DFT results

Crystal & Symmetry & System & Theory & Remark & Result & experimental value \\
\hline
SnZnSb2 & R3m, rhombohedral & - & DFT-HSE06 & - & volume per atom 31.7 Å³ per atom & - \\
NbScSr2O6 & Fm-3m, cubic & - & MACE-MPA-0+D3(BJ) (machine-learned potential) & - & enthalpy of formation -3.31 eV/atom & - \\
ordered Mg0.5Zn0.5O & P4/mmm, tetragonal & +0.5% uniaxial strain along [110] & GW (G0W0@r²SCAN) & - & calculated Eg^dir 5.011 eV & Mg0.5Zn0.5O (alloy, P63mc): band gap = 4.5 eV (film) \\
YSmO2Br2 & Imma, orthorhombic & - & SevenNet-0 (machine-learned potential) & doubtful: it relaxed to a cell whose proportions differ from the given one's by over 8% & enthalpy of formation -2.99 eV/atom & - \\
beta-Ga2Se3 & - & - & HSE12 & - & calculated Eg^dir 2.269 eV & band gap = 1.98 eV (β, 300 K, electrical) \\
ordered Cd0.4Hg0.6S0.6Se0.4 & Imm2, orthorhombic & +2.4% biaxial strain in the (001) plane & PET-OMat-S (machine-learned potential) & - & volume per atom 28.5 Å³ per atom & - \\
SnSr6O8 & Fm-3m, cubic & - & DFT-r2SCAN & without LO-TO splitting & highest optical phonon frequency at Γ 505 cm-1 & - \\
Ta2W2CN3 & Pmm2 & - & SCAN & doubtful: it includes the strain energy of another functional's geometry & enthalpy of formation -0.53 eV/atom & - \\
PbCd2S2Te & I-4m2, tetragonal & - & DFT-HSE06 & - & ρ 5.388 g/cm³; average nearest-neighbour interatomic distance 2.681 Å; length of lattice vector a 4.475 Å; length of lattice vector c 19.20 Å; average nearest-neighbor distance at the 4-coordinate Pb site 2.849 Å & - \\
SnPb5S2Te4 & Pm, monoclinic & -2.4% biaxial strain in the (100) plane & r²SCAN+rVV10 & - & calculated Eg^dir 0.451 eV & - \\
A15 W & - & -0.5% uniaxial strain along [110] & DFT-HSE06 & - & calculated E_gap 0.00 eV & unstrained W (β, Pm-3n): band gap = 0 eV (a metal, no gap) \\
KCl2F & P4/mmm, tetragonal & - & DFT (LDA) & - & me* 0.45 m_e & - \\
WInN3 & R3c, rhombohedral & - & DFT-PBEsol & - & volume per atom 12.0 Å³ per atom & - \\
SrLa2Hg3 & P4/mmm & +3% shear strain between [100] and [001] & DFT-r2SCAN & without LO-TO splitting & highest optical phonon frequency at Γ 106 cm-1 & - \\
ordered RbCl0.25Br0.75 & Pm-3m, cubic & -2.4% uniaxial strain along [110] & DFT-PBEsol & without LO-TO splitting & highest optical phonon frequency at Γ 100 cm-1 & - \\
Cd4SbAsCl2 & I-4, tetragonal & - & r²SCAN+SOC & doubtful: it includes the strain energy of another functional's geometry & enthalpy of formation -0.54 eV/atom & - \\
spinel MgSc2Se4 & - & - & DFT-PBEsol & without LO-TO splitting & highest optical phonon frequency at Γ 296 cm-1 & - \\
GaAuZr2 & Pmmm, orthorhombic & - & AM05 & - & enthalpy of formation -0.56 eV/atom & - \\
CuRhMo3Ti3 & R3, rhombohedral & - & DFT-PBEsol & - & bulk resistivity at room temperature 103.8 micro-ohm cm & - \\
Zn5S2SeTe2 & Cm & -2% biaxial strain in the (001) plane & SevenNet-0 (machine-learned potential) & - & lowest Γ-point phonon frequency excluding acoustic modes (imaginary reported as negative) 43.77 cm-1 & - \\
PbCO2Cl & C2/m, monoclinic & -2% biaxial strain in the (010) plane & DFT-HSE06 & - & calculated E_gap 4.26 eV & - \\
TaNi6Sn & P4/mmm & - & DFT (LDA) & doubtful: it includes the strain energy of another functional's geometry & enthalpy of formation -0.32 eV/atom & - \\
Ti2SnCGe2 & I-4m2, tetragonal & - & DFT (LDA) & - & calculated E_gap 0.00 eV & - \\
Sr4IrAu & P4/mmm & - & HSEsol & - & volume per atom 33.1 Å³ per atom & - \\
ordered Cd0.6Hg0.4Se & R3m, rhombohedral & +1% biaxial strain in the (10-10) plane & vdW-DF3-opt2 & - & total energy per atom referenced to zero strain 1.056 meV/atom; average of the two in-plane principal stresses (tension taken as positive) 0.597 GPa & - \\
HgAu2Cl2Br2 & C2, monoclinic & - & DFT-r2SCAN & - & harmonic mean of the directional hole effective masses 1.577 m_e & - \\
SrNa2I4 & C2/m, monoclinic & - & PET-OMat-S+D3(BJ) (machine-learned potential) & without LO-TO splitting & highest optical phonon frequency at Γ 168 cm-1 & - \\
Rb3LuBrCl5 & P1 & - & DFT-r2SCAN & - & maximum phonon frequency at Γ (simulation cell) 268.0 cm-1; mixing energy relative to Rb3LuCl6 and Rb3LuBr6 in the R-3 structure -2.376 meV/atom & - \\
AgAlSe2 & P3m1 & - & MS2 & - & calculated Eg^dir 1.489 eV & AgAlSe2 (I-42d): band gap = 2.55 eV \\
FeSi2 & I4/mcm & - & DFT-r2SCAN & not the ground state & volume per atom 12.2 Å³ per atom & FeSi2 (P4/mmm): volume = 12.47 Å³/atom (diffraction) \\
SrCu2Te2 & I4/mmm & -2.4% uniaxial strain along [100] & HSE12s+SOC & - & volume per atom 24.6 Å³ per atom & - \\
CuAg2SiTe4 & I-42m, tetragonal & - & vdW-DF-cx & - & DOS near EF (about ±0.2 eV) 0.510 states/eV per atom & - \\